## ZnMnTe2 (Cm)
HSE06 hybrid DFT results
magnetic moment per atom: 0.00 μB/atom

## Sn3MgO4, nanosheet, ε_biax = +1.5% in plane
PET-OMat-S+D3(BJ) (machine-learned potential) results
energy difference ΔE with respect to the unstrained lattice: 4.206 meV per atom
avg. in-plane σ2D (tension > 0): 1.166 N/m

## AlGaMgO4 (R3m), (11-20) biaxial strain, ε∥ = +2.4%, ε⊥ = 0
GGA-PBEsol results
calculated bandgap: 2.58 eV

## LiFe6SnGe3 (R3m), -2.4% biaxial strain in the (0001) plane
SevenNet-l3i5 (machine-learned potential) results
energy difference ΔE with respect to the unstrained lattice: 9.446 meV per atom
average in-plane stress (tensile positive): -4.927 GPa

## CdMgSSe (P3m1)
GGA-PBE results
calculated density: 3.919 g/cm^3
average nearest-neighbor distance: 2.551 Å
lattice parameter along the a axis: 4.206 Å
unit-cell parameter c: 6.854 Å
mean bond length between the Mg site and its 4 nearest neighbours: 2.540 Å

## Lu2PtCoC2 (Pmmm)
GGA-PBEsol results
remark: doubtful
formation energy: -0.50 eV atom⁻¹

## Cu2GaAlTe4 (I-4)
GGA-PBEsol results
calculated density: 5.672 g/cm^3
average nearest-neighbor distance: 2.571 Å
lattice parameter along the a axis: 5.996 Å
unit-cell parameter c: 11.96 Å
mean bond length between the Te site and its 4 nearest neighbours: 2.595 Å

## Cu2ScAlO4 (P-3m1)
GGA-PBE results
mean atomic volume: 11.6 Å³ per atom

## BaSrIn4Sb4 (P-3m1)
PET-OMat-S (machine-learned potential) results
bulk modulus B: 34 GPa

## TiSiC2 (P3m1), at 9 GPa
PET-MAD-S 1.6 (machine-learned potential) results
mean atomic volume: 11.1 Å³ per atom

## In2B3As5 (Fmm2), P = 0.5 GPa
rev-vdW-DF2 results
lattice parameter along the a axis: 5.857 Å
lattice parameter b: 18.84 Å
unit-cell parameter c: 6.945 Å
calculated density: 5.518 g/cm^3
average nearest-neighbor distance: 2.136 Å
average distance from the As site to its first coordination shell: 2.051 Å

## MgZnO2 (Cm)
r2SCAN meta-GGA results
remark: doubtful: it includes the strain energy of another functional's geometry
formation energy: -2.30 eV atom⁻¹

## CdZnSn2Sb4 (Aem2)
GGA-PBE results
formation energy: -0.03 eV atom⁻¹

## CaZn2P2 (P-3m1), uniaxial strain ∥ [0001]: -3%
PBEsol+D3(BJ) results
mean atomic volume: 17.5 Å³ per atom
experiment: unstrained CaZn2P2 (P-3m1): volume 19.31 Å³/atom (diffraction)

## CrN (I4/mmm)
SevenNet-l3i5 (machine-learned potential) results
mean atomic volume: 9.0 Å³ per atom
experiment: CrN (Fm-3m): volume 8.92 Å³/atom (diffraction)

## NbW3S8 (Pmm2), applied [100]–[001] shear of +0.75%
GFN1-xTB (tight binding) results
calculated bandgap: 0.00 eV

## wurtzite SiC, P = 12 GPa, initial structure: wurtzite
PW91 results
calculated lowest direct band-gap energy E_dir: 4.094 eV
experiment: SiC (cubic, F-43m) at ambient pressure: smallest direct gap 6.0 eV (300 K)

## Al5P4As (I-4m2)
GGA-PBE results
formation energy: -0.60 eV atom⁻¹

## Pb3ZrRu2O9 (Cmmm)
SevenNet-0 (machine-learned potential) results
mean atomic volume: 13.6 Å³ per atom

## PbBiFeTiO6 (Imm2), biaxial ε∥ = -1.5%, (100) plane
GGA-PBEsol results
directionally averaged hole effective mass (harmonic mean): 1.843 m_e
highest spin moment of any atom: 3.858 Bohr magnetons
energy difference ΔE with respect to the unstrained lattice: 3.790 meV per atom
average in-plane stress (tensile positive): -2.816 GPa

## AlTaO4 (C2/c), P = 3 GPa
SevenNet-0+D3(BJ) (machine-learned potential) results
mean atomic volume: 9.4 Å³ per atom
experiment: AlTaO4 (C2/m) at ambient pressure: volume 11.73 Å³/atom (diffraction)

## Ag2MnInF7 (Imma)
r2SCAN meta-GGA results
magnetic moment per atom: 0.00 μB/atom

## Mo2SeTe3, nanosheet, uniaxial Δa/a0 = +0.5%, with a the shortest lattice vector
r2SCAN meta-GGA results
calculated lowest direct band-gap energy E_dir: 1.215 eV

## ReMoO6 (Cmmm)
r2SCAN meta-GGA results
mean density of states in a window of roughly ±0.4 eV centred on EF: 0.209 states/eV per atom

## ZrCo4Al8 (I4/mmm)
SevenNet-0 (machine-learned potential) results
bulk modulus B: 132 GPa

## Ga3Al2N5 (R3m), biaxial ε∥ = -0.75%, (0001) plane
HSE06 hybrid DFT results
calculated bandgap: 3.70 eV
experiment: Al0.4Ga0.6N (alloy, wurtzite, P63mc): band gap 4.22 eV (film, 295 K, optical transmission)

## Ti3Co3Ge2Si (P-6)
GGA-PBE results
formation energy: -0.60 eV atom⁻¹

## HgZn3Se2Te2 (Pmm2), uniaxial strain ∥ [100]: +1.5%
PET-MAD-S 1.6+D3(BJ) (machine-learned potential) results
lowest zone-centre optic mode frequency (negative when imaginary): 26.91 cm^-1

## InBNSb (R3m), uniaxial strain ∥ [11-20]: -0.75%
GGA-PBEsol results
mean atomic volume: 17.0 Å³ per atom

## Ga (Im-3m)
GGA-PBE results
remark: doubtful
mean carrier speed at the Fermi energy: 15.66 10⁵ m/s

## PbCd3Te4 (R3m)
PET-MAD-S 1.6 (machine-learned potential) results
formation energy: -0.50 eV atom⁻¹

## HfZrO4 (P-4m2), +1.6% axial strain along [110] at fixed cross-section
GGA-PBE results
calculated lowest direct band-gap energy E_dir: 4.331 eV